Li2PdO2 (Immm): theory against experiment

### Density
| source | value | notes |
|---|---|---|
| r²SCAN+rVV10 | 4.97 g/cm³ | calculated |
| HSE06+D3 | 5.18 g/cm³ | calculated |
| r²SCANh | 4.95 g/cm³ | calculated |
| HSE06 | 4.93 g/cm³ | calculated |
| PBE | 4.76 g/cm³ | calculated |
| r2SCAN | 4.91 g/cm³ | calculated |
| PBEsol | 4.939 g/cm³ | calculated |
| measured | 4.85 g/cm³ | Li2CuO2 type, single crystal, X-ray density, single-crystal X-ray diffraction |

### Volume
| source | value | notes |
|---|---|---|
| RPBE | 11.14 Å³/atom | calculated |
| PBEsol | 10.24 Å³/atom | calculated |
| MACE-MPA-0+D3(BJ) (machine-learned potential) | 10.4 Å³/atom | calculated |
| SevenNet-0 (machine-learned potential) | 10.8 Å³/atom | calculated |
| PBE | 10.63 Å³/atom | calculated |
| r2SCAN | 10.3 Å³/atom | calculated |
| HSE06 | 10.27 Å³/atom | calculated |
| HSE06+D3 | 9.77 Å³/atom | calculated |
| LAK | 10.72 Å³/atom | calculated |
| MACE-MPA-0 (machine-learned potential) | 10.84 Å³/atom | calculated |
| CHGNet 0.3.0 (machine-learned potential) | 10.78 Å³/atom | calculated |
| r²SCAN+rVV10 | 10.19 Å³/atom | calculated |
| SevenNet-l3i5 (machine-learned potential) | 10.78 Å³/atom | calculated |
| r²SCANh | 10.22 Å³/atom | calculated |
| measured | 10.41 Å³/atom | diffraction |